orthorhombic MnP (Pnma): theory against experiment

### Bulk modulus
| source | value | notes |
|---|---|---|
| r²SCAN | 106 GPa | calculated |
| experiment | 116 GPa | MnP-type orthorhombic, high-pressure diffraction |

### Volume
| source | value | notes |
|---|---|---|
| SevenNet-0 (machine-learned potential) | 11.82 Å³/atom | calculated |
| SevenNet-l3i5 (machine-learned potential) | 11.95 Å³/atom | calculated |
| r²SCAN | 12.34 Å³/atom | calculated |
| CHGNet 0.3.0 (machine-learned potential) | 11.89 Å³/atom | calculated |
| GGA-PBE | 11.97 Å³/atom | calculated |
| PET-OMat-S (machine-learned potential) | 12.08 Å³/atom | calculated |
| r2SCAN+rVV10 | 12.19 Å³/atom | calculated |
| experiment | 12.34 Å³/atom | diffraction |

### Formation energy
| source | value | notes |
|---|---|---|
| r²SCAN | -0.558 eV/atom | calculated |
| GGA-PBE | -0.627 eV/atom | calculated |
| r2SCAN+rVV10 | -0.596 eV/atom | calculated |
| experiment | -96.3 kJ/mol, or -0.499 eV/atom | formation enthalpy, powder |